DFT results

V2AlC (R-3m)
functional: r2SCAN
in-plane ρ0 × λ (⊥ c): 9.221 10⁻¹⁶ Ω m²
product of resistivity and electron mean free path along the c direction: 10.29 10⁻¹⁶ Ω m²
total energy with respect to the P63/mmc structure: 98.21 meV per atom

Bi2Te2O7 (C2/m)
functional: HSE06
computed minimum direct band gap: 4.149 eV
hole effective mass mh* harmonically averaged over directions: 1.245 mₑ

HfMoS3Te (P3m1), biaxial ε∥ = +0.8%, (0001) plane
functional: HSE06
electronic density of states near the Fermi level (within about 0.2 eV): 0.234 states/eV per atom

AgSnBr3 (P1)
functional: vdW-DF-cx
computed minimum direct band gap: 2.435 eV

Ba2OPo (P4/nmm)
functional: HSE06
computed E_gap: 2.4 eV

Ca2AuO2Br (R-3m)
functional: PBEsol
arithmetic mean of the Voigt and Reuss shear moduli: 22.67 GPa
Hill-averaged Young's modulus: 60.67 GPa
c11: 99.14 GPa
c12: 51.03 GPa
c13: 37.60 GPa

Cs2BeO2 (I4/mmm)
functional: BEEF-vdW
formation energy per atom: -1.8 eV/atom

3R-WSe2, biaxial ε∥ = +0.5%, (0001) plane
functional: HSE06+D3(BJ)
computed minimum direct band gap: 2.190 eV
energy difference ΔE with respect to the unstrained lattice: 0.732 meV per atom
half-trace of the in-plane stress tensor (compression negative): 1.337 GPa
experiment: unstrained WSe2 (P63/mmc): smallest direct gap 1.62 eV (spectroscopic ellipsometry)

CaPtSn2Si (I4mm)
functional: PBEsol
remark: without LO-TO splitting
ω_max(Γ): 390 cm-1

Ti3CuZn2 (P4/mmm)
functional: r2SCAN
lowest optical phonon frequency at Γ (imaginary shown as negative): 106.8 cm-1

BaTaP2 (R-3m)
functional: OFR2
average volume per atom: 22 Å3/atom

CaNi3B (P4mm)
functional: PBEsol
c33: 214.1 GPa
c44: 43.01 GPa
polycrystalline Poisson's ratio ν (Hill average): 0.340
longitudinal sound speed in the polycrystalline material: 5.893 km/s
polycrystalline shear wave velocity: 2.901 km/s
elastic Debye temperature θD: 420.8 K

AuSbO4 (I-4)
functional: PET-MAD-S 1.6 (machine-learned potential)
c44: 18.10 GPa
polycrystalline Poisson's ratio ν (Hill average): 0.348
longitudinal sound speed in the polycrystalline material: 3.067 km/s
polycrystalline shear wave velocity: 1.482 km/s
elastic Debye temperature θD: 200.7 K

AuGaS2 (R-3m), at the lattice parameters of AuAlS2
functional: r2SCANh
computed E_gap: 1.5 eV

ordered Sr2.5Ca0.5Ga2As4 (C2)
functional: r2SCAN
average volume per atom: 27 Å3/atom

MoCo5RhGa (Pmmm)
functional: PBEsol
enthalpy of mixing ΔH_mix from the P4/mmm end members MoRh6Ga and MoCo6Ga: 20.45 meV per atom
polycrystalline Poisson's ratio ν (Hill average): 0.284
longitudinal sound speed in the polycrystalline material: 6.508 km/s
polycrystalline shear wave velocity: 3.575 km/s
elastic Debye temperature θD: 526.7 K

MgPb2SnSe4 (P2/m)
functional: BLYP
remark: doubtful
CBM effective mass: 0.14 mₑ

MgZr3Au2NiAl2 (Amm2)
functional: AM05
formation energy per atom: -0.6 eV/atom

Sc3PS2 (Immm)
functional: r2SCAN
incompressibility: 103 GPa

AlInN2 (P-4m2)
functional: PBEsol
average volume per atom: 13 Å3/atom

Cd3S2Se (Immm), P = 1.5 GPa
functional: WC
electronic density of states near the Fermi level (within about 0.2 eV): 0.186 states/eV per atom

BaAu2 (P6/mmm)
functional: MS-B86bl
remark: doubtful
average band velocity magnitude at EF: 6.432 10⁵ m/s

RbTe (Pbam), on the lattice of CsTe
functional: HSE06
computed E_gap: 1.6 eV

Sr3Se2Te (P-3m1)
functional: PET-OMat-S+D3(BJ) (machine-learned potential)
average volume per atom: 32 Å3/atom

ordered Sn0.1Ge0.3Si0.6 (Imm2), biaxial ε∥ = -3%, (100) plane
functional: r2SCAN
remark: doubtful: differences from other cells or methods may come from unequal k-meshes, smearings or other settings
lowest optical phonon frequency at Γ (imaginary shown as negative): 56.53 cm-1

NiCuC4N4 (Cmcm)
functional: r2SCAN+rVV10
formation energy per atom: 0.4 eV/atom

In2GaAl2Sb5 (I-4m2)
functional: r2SCAN
lowest optical phonon frequency at Γ (imaginary shown as negative): 38.85 cm-1
average lattice thermal conductivity at room temperature: 13.69 W m-1 K-1
300 K lattice thermal conductivity (LTC) transverse to the c axis: 16.17 W m-1 K-1
direction-averaged lattice contribution to the thermal conductivity at room temperature with every element isotopically pure: 13.83 W m-1 K-1

In3Ga3SSe5 (Cm)
functional: rVV10
arithmetic mean of the Voigt and Reuss shear moduli: 14.72 GPa
Hill-averaged Young's modulus: 37.65 GPa
polycrystalline Poisson's ratio ν (Hill average): 0.279

ordered Ta0.5Nb0.5Ni3 (Cmmm)
functional: PBEsol
incompressibility: 240 GPa

La3NiAg2 (P4/mmm), at the lattice parameters of Y3NiAg2
functional: PBEsol
nearest-neighbor distance averaged over all atoms: 2.994 Å
average distance from the La site to the atoms in its nearest-neighbour shell: 3.207 Å

NiB4 (R-3m), biaxial ε∥ = -1%, (0001) plane
functional: MACE-MPA-0 (machine-learned potential)
average volume per atom: 7 Å3/atom

ordered Cd0.5Hg0.25Zn0.25Te (P3m1), sheared by +6.75% between the [0001] and [11-20] axes
functional: PBEsol
computed E_gap: 0.2 eV